According to HSE06 hybrid DFT, AlB2N3 (I-4m2) (at 6 GPa) has a computed energy gap of 4.66 eV. According to PBE0, Ca3SeTe2 (P-3m1) has a computed energy gap of 2.96 eV. At the GW (G0W0@r²SCAN) level, Sn2Mg2S3Se (Pmm2, No. 25) shows a computed energy gap of 1.05 eV. According to optPBE-vdW, CaCd2O3 (P-3m1) has a computed energy gap of 0.93 eV. According to r2SCAN meta-GGA, Cs2AuCl (R3m) has a computed energy gap of 3.13 eV. At the r²SCAN+D3(BJ) level, Ba4SbI2Cl3 (Cm) shows a computed energy gap of 1.54 eV. According to SCAN, ScAu5 (F-43m) has a computed energy gap of 0.00 eV. According to r2SCAN meta-GGA, double perovskite Ba2ScNbO6 (P = 4 GPa) has a computed energy gap of 3.27 eV. According to HSE06 hybrid DFT, GaAl3N3As (Cm, No. 8) (P = 2 GPa) has a computed energy gap of 0.00 eV. At the HSE06 hybrid DFT level, ordered CdSe0.5Te0.5 (P3m1, No. 156) shows a computed energy gap of 1.00 eV. According to HSE06 hybrid DFT, ScGaAl2N4 (Cmmm, No. 65) (under uniaxial strain of +1.2% in the [100] direction) has a computed energy gap of 3.44 eV. At the DD-r²SCANH level, Cd2GeSiAs4 (I-4) (at 1.5 GPa) shows a computed energy gap of 1.09 eV. According to HSE06 hybrid DFT, BaPbO3 (R3m) has a computed energy gap of 0.00 eV. At the HSE06+D3(BJ) level, Al4Te4BrClI2 (P1) shows a computed energy gap of 2.58 eV. At the HSE06 hybrid DFT level, Au3Zn (Pm-3m, No. 221) shows a computed energy gap of 0.00 eV. According to optB88-vdW, WRh3 (P63/mmc) has a computed energy gap of 0.00 eV. At the HSE06 hybrid DFT level, ordered Mo0.5W0.5S3 (C2/m, No. 12) shows a computed energy gap of 0.00 eV. At the DFT (PBEsol) level, PbCaS2 (R-3m, No. 166) shows a computed energy gap of 1.61 eV. At the HSE06+D3(BJ) level, Hf2SnS4TeSe (Cm, No. 8) shows a computed energy gap of 0.42 eV. At the HSE06 hybrid DFT level, Sn2PtS3Se3 (Cm, No. 8) (biaxial ε∥ = -1%, (001) plane) shows a computed energy gap of 1.63 eV. According to HSE06+D3, MoCl6 (P-31m, No. 162) (P = 1 GPa) has a computed energy gap of 1.86 eV. At the DFT (PBEsol) level, manganese tungstate (P-1, No. 2) (lattice parameters set to CuWO4 values) (remark: doubtful: two programs disagree under PBEsol) shows a computed energy gap of 0.17 eV. According to HSEsol, B2 NiMn has a computed energy gap of 0.00 eV. As measured, NiMn (L1_0, P4/mmm) has a band gap of 0 eV (a metal, no gap). At the r²SCAN+rVV10 level, monoclinic gallium(III) sulfide (-1.5% strain along the [010] axis, no transverse cell relaxation) shows a computed energy gap of 2.29 eV. Experiment gives unstrained Ga2S3 (monoclinic, Cc) a band gap of 3.05 eV (single crystal, 300 K, thermoreflectance). According to HSE06 hybrid DFT, yttrium scandate (Imma, No. 74) has a computed energy gap of 5.22 eV. Experiment gives YScO3 (phase not stated) a band gap of 5.8 eV (film, co-sputtered on Ge). According to optB88-vdW, PdSe2 (P21/c) (+1% biaxial strain in the (001) plane) has a computed energy gap of 0.00 eV. As measured, unstrained PdSe2 (Pbca) has a band gap of 0.4 eV (powder, resistivity). At the rVV10 level, Sr4SbTe2Cl (I4/mmm, No. 139) (+2.4% biaxial (100) strain at constant perpendicular cell length) shows a computed energy gap of 1.17 eV. At the HSE06 hybrid DFT level, Mg3ZnO4 (P3m1) (+1.5% biaxial strain in the (0001) plane) shows a computed energy gap of 3.83 eV. According to HSE06 hybrid DFT, SnHfO3 (R-3c, No. 167) has a computed energy gap of 2.92 eV. At the DFT (PBEsol) level, Sc2PN (P4/mmm, No. 123) (P = 1.5 GPa) shows a computed energy gap of 0.00 eV. At the HSE03 level, HfZrMo2Si2 (Cm, No. 8) shows a computed energy gap of 0.00 eV. At the DFT (PBEsol) level, Be2Hg4Te5Se (Cm) shows a computed energy gap of 0.18 eV.